Simulation summary

La₄SbSe₂S [Fmmm] by vdW-DF2 (remark: doubtful: it includes the strain energy of another functional's geometry) -> energy of mixing from La4SbSe3 and La4SbS3 in the Pmmm structure 7.661 meV/atom
MgGeN2 [P21/c] by HSE06 hybrid DFT -> calculated band gap 3.89 eV [expt.: MgGeN2 (Pna21): band gap = 4.28 eV (film, optical transmittance)]
Y₄RhNi (110) [C2/c], 12.4 Å film by PET-MAD-S 1.6 (machine-learned potential) -> surface energy 1.09 J/m²
Fe₂CoPt₂Ni [P4mm] by DFT (PBEsol) -> transverse speed of sound in a polycrystal 2.832 km/s, elastic Debye temperature 405.7 K
Cd₆ZnS₂Se₅ [R3m], neutral cadmium vacancy defect (VCd) (site 1 of 6), 42-atom cell, from the pure elements by r2SCAN+D4 (remark: doubtful: it includes the strain energy of another functional's geometry) -> formation energy 3.86 eV
MnCr₃Co₄Ge₄ [C2/m] by r2SCAN meta-GGA -> formation energy -0.10 eV per atom
Co₄PdAl₅ (101) [P4/mmm], 8.3 Å film by r2SCAN meta-GGA -> mean distance to the nearest neighbour 2.453 Å, distance between the film's outermost nuclei 7.891 Å, shortest distance between two atoms 2.384 Å
Ni₁₀Al₂Se₃S [Amm2] by r2SCAN+rVV10 -> density 6.694 g/cm³, mean distance to the nearest neighbour 2.312 Å, lattice constant a 5.001 Å, lattice constant b 5.001 Å, lattice constant c 18.05 Å, mean distance from Se to its 4 nearest neighbours 2.307 Å
MgIn₂Se₄ [I4̄] by rVV10 -> calculated widest gap near the Fermi level 1.221 eV, calculated gap between filled and empty levels 1.221 eV
MgPSe₃ [R3̄], freestanding sheet, 2 layers by optB86b-vdW -> calculated smallest direct gap 2.135 eV
Ca₂IrNi₄Sb₃ [C222] by GAM (remark: doubtful: it relaxed to a cell whose proportions differ from the given one's by over 8%) -> density of states within about 0.4 eV of the Fermi level 0.847 states/eV per atom
CaCoGa4 [Pmma], (001) surface, 20.3 Å film by DFT (PBEsol) -> work function 3.24 eV
La₃Co₂Ge₄ [C2/m] by DFT (PBEsol) -> shortest distance between two atoms 2.329 Å
YPdCd [P-62m] by DFT (PBEsol) -> density of states within about 0.4 eV of the Fermi level 0.683 states/eV per atom
GaAl₅As₅Sb [Pm], tin substitutional on arsenic (SnAs) (site 5 of 5), 1 in 20 by r2SCAN meta-GGA -> substitution energy 2.52 eV
ordered CrS₁.₅Se₀.₅ [P3m1], neutral antisite selenium on the chromium sublattice (SeCr) (next to 3 S and 3 Se), 24-atom cell, from the pure elements by rVV10 (remark: doubtful) -> formation energy 4.94 eV
ordered Hf₀.₇₅Ti₀.₂₅Se₂ [R3̄m], freestanding sheet, 2 layers by HSEsol -> ionization potential 5.92 eV
Y₄GaTeSe₂ [P2/m], tin substitutional on gallium (SnGa), 1 in 4 by DFT-LDA -> density of states within about 0.4 eV of the Fermi level 0.383 states/eV per atom
Co₃Cu₅ (112̄0) [R3̄m], 4.9 Å film by DFT (PBEsol) -> net magnetic moment 0.64 μB per atom
CrP₂ (100) [C2/m], 10.6 Å film by HSE03 -> density of states within about 0.2 eV of the Fermi level 0.255 states/eV per atom
BaTiF₆ (112̄0) [R3̄m], 3.7 Å film by vdW-DF-cx -> ionization potential 8.67 eV
GdSI, Cl substituting for S in a sheet, 1 in 12 by HISS -> ionization potential 3.87 eV
Mo₂Si₃C₅ [Cm], neutral antisite silicon on the molybdenum sublattice (SiMo), 30-atom cell by r2SCAN meta-GGA -> density of states within about 0.4 eV of the Fermi level 0.238 states/eV per atom
InSb₂Se [R3m], freestanding sheet, 3 layers by HSE06+D3(BJ) -> calculated band gap 0.00 eV
In₄GaAl₂As₇ [Cm], neutral arsenic vacancy defect (VAs) (site 2 of 7), 42-atom cell by HSE06 hybrid DFT -> calculated widest gap near the Fermi level 0.961 eV, calculated gap between filled and empty levels 0.000 eV
FeZnSnO₄ [Imma], neutral interstitial hydrogen atom (Hᵢ), 28-atom cell, from the pure elements by r2SCAN meta-GGA -> formation energy 1.45 eV
Nb₂CrMn (110) [Fm3̄m], 8.6 Å film by DFT (PBEsol) -> net magnetic moment 0.34 μB per atom
Y₁₀CdAg [I4/mmm] by PET-MAD-S 1.6 (machine-learned potential) -> volume 30.6 Å³ per atom
CuSiO3 [Pmma], Bi substituting for Si, 1 in 6 by HSE06 hybrid DFT (remark: not the ground state) -> calculated gap between filled and empty levels 1.479 eV, net spin moment of the cell 5 μB, largest spin moment on one atom 0.779 μB
CoPtGe4 [R-3m], Ga substituting for Pt, 1 in 4 by r2SCAN+rVV10 -> substitution energy 1.89 eV
ZrMo₂N₃ [P6₃/mcm], boron substitutional on nitrogen (BN), 5.56% B by OFR2 -> density of states within about 0.4 eV of the Fermi level 0.426 states/eV per atom
2H-WTe₂ [P6₃/mmc], germanium substitutional on tungsten (GeW), 1 in 8 by r2SCAN+rVV10 (remark: doubtful) -> net spin moment of the cell 0.222 μB, largest spin moment on one atom 0.026 μB